Computed values

formula & symmetry & system & method & remark & result & measured \\
\hline
AlMn5Ti3 & P6_3/mcm & - & PBEsol & - & formation energy per atom -0.3 eV per atom & - \\
Cr4YPrSi4 & P4/mmm & - & r2SCAN & 4f moments left out & net magnetic moment μ 0.0 μ_B/atom & - \\
InAgS2 & R-3m & (10-11) surface plane & r2SCAN & - & surface energy γ 0.4 J/m2 & - \\
MgInSi & P21/m & - & r2SCAN & - & mass per unit volume 4.22 g cm⁻³; energy above the convex hull of competing phases 81 meV/atom; E_coh per atom 2.95 eV per atom; Fermi-level density of states 0.26 per eV per atom & - \\
Ga3InO6 & R3 & - & r2SCAN & - & net magnetic moment μ 0.0 μ_B/atom & - \\
antifluorite Be2C & - & (111) surface plane & r²SCAN+rVV10 & - & surface energy γ 1.7 J/m2 & - \\
V2TiO6 & P4_2/m & - & r²SCAN+U & - & bulk modulus K 205 GPa & - \\
Al3C2N & P3m1 & - & r2SCAN & - & formation energy per atom -0.6 eV per atom & - \\
Sm4Ba3O9 & C2/m & - & r²SCANh & 4f levels left out & computed electronic band gap 3.8 eV & - \\
Cs2KOsO6 & Pmm2 & no spin & r2SCAN & - & computed smallest direct band-gap energy E_g,dir 0.65 eV & - \\
Rh3Fe2Si & P-3m1 & - & r2SCAN & - & atomic volume 13 Å³/atom & - \\
A-La2O3 & - & - & r2SCAN & - & bulk modulus K 122 GPa & bulk modulus = 102 GPa (powder, high-pressure X-ray diffraction) \\
Al4Mo3Ti9 & Pmm2 & - & r2SCAN & - & net magnetic moment μ 0.0 μ_B/atom & - \\
RuSc2FeTe6 & R-3 & - & r²SCAN+rVV10 & - & mass per unit volume 6.56 g cm⁻³; energy above the convex hull of competing phases 180 meV/atom; E_coh per atom 4.19 eV per atom; Fermi-level density of states 0.46 per eV per atom & - \\
ZnCdRh2 & Fm-3m & - & HSE06 & - & computed electronic band gap 0.0 eV & - \\
Hg2V5Nb & P-4m2 & double counting: fixed, bands: r2scan, kelvin: 600 & r²SCAN+DMFT at 600 K with a fixed double counting, paramagnetic & - & band gap of the paramagnetic state from DMFT 0.0 eV; largest long-lived local moment along one axis in paramagnetic DMFT 0.69 Bohr magnetons; largest instantaneous local magnetic moment along one axis from DMFT 2.04 Bohr magnetons & - \\
Fe7Nb2Ta4H3 & R32 & - & r2SCAN & - & bulk modulus K 170 GPa & - \\
Pt5K4I6Cl12 & P-1 & - & r2SCAN & - & computed electronic band gap 1.0 eV & - \\
Pd2CoTi & P4/mmm & double counting: fixed, bands: pbesol, kelvin: 600 & PBEsol+DMFT at 600 K with a fixed double counting, paramagnetic & - & band gap of the paramagnetic state from DMFT 0.0 eV; effective mass enhancement from dynamical mean-field theory 1.82; DMFT Sommerfeld coefficient per mole of formula units 22.0 mJ/(mol K²); largest long-lived local moment along one axis in paramagnetic DMFT 0.65 Bohr magnetons; largest instantaneous local magnetic moment along one axis from DMFT 1.61 Bohr magnetons & - \\
AgBSe2 & I-42d & - & AFQMC on cohesion (with the RPA's size correction) & - & cohesive energy from auxiliary-field quantum Monte Carlo 3.69 eV per atom; relative correlation contribution to the cohesive energy 46 % & - \\
Au4Nb & I4/mmm & - & r2SCAN & - & formation energy per atom -0.1 eV per atom & - \\
Sn3GeTe4 & I4/mmm & - & r²SCAN+rVV10 & - & mass per unit volume 6.62 g cm⁻³; energy above the convex hull of competing phases 190 meV/atom; E_coh per atom 3.10 eV per atom; Fermi-level density of states 0.47 per eV per atom & - \\
MgB50C2 & P-4 & - & r2SCAN & - & net magnetic moment μ 0.0 μ_B/atom & - \\
Co5Al2Te3 & P3m1 & - & r²SCAN+rVV10 & - & mass per unit volume 6.92 g cm⁻³; energy above the convex hull of competing phases 150 meV/atom; E_coh per atom 4.15 eV per atom; Fermi-level density of states 0.63 per eV per atom & - \\